Computed values

crystal, space group, case, theory, computed band gap [eV], experiment
triclinic Cl3Ga, P-1, at 3 gigapascals, GW (G0W0@r²SCAN), 6.47, -
tetragonal Cu2O2Pb, I41/amd, -, r²SCAN, 0.92, "Cu2O2Pb (C2/c): band gap 1.7 eV (powder, optical measurement)"
rhombohedral GeSi3, R3m, -, evGW@r²SCAN, 1.16, -
3R-AgInO2, -, (11-20) in-plane biaxial strain of +1.6%, optB88-vdW, 0.19, "unstrained AgInO2 (α, delafossite, R-3m): band gap 1.9 eV"
tetragonal BaClKSe, P4/mmm, -, M06-2X, 5.32, -
rhombohedral GaLaO3, R-3c, "uniaxial [0001] strain of -3%, laterally clamped", HSE, 5.71, unstrained GaLaO3 (Pnma): band gap 4.4 eV
Sr2AlGeP, P21/m, -, HLE17, 0.34, -
orthorhombic HfIn3Nb2Ti6, Cmmm, (001) in-plane biaxial strain of +1.2%, HSE, 0.00, -